C22H18 (P-1): calculated and measured properties

Volume: calculated: r2SCAN+rVV10 8.86 Å³/atom | expt.: 9.33 Å³/atom (150 K, diffraction)